Formula, Space group, System, Functional, V/N [A^3/atom], experimental value
PtCo3GeSi3, R3, at 7.5 GPa, PBEsol, 11.4, -
InGaN2, "Cm, no. 8", -0.75% biaxial strain in the (010) plane, MACE-MPA-0 (machine-learned potential), 13.6, -
NaYS2, "R-3m, no. 166", -, RPBE, 23.9, "volume 22.49 Å³/atom (302 K, diffraction)"
WN, Fm-3m, -, rSCAN, 10.1, WN (P-6m2): volume 10.23 Å³/atom (diffraction)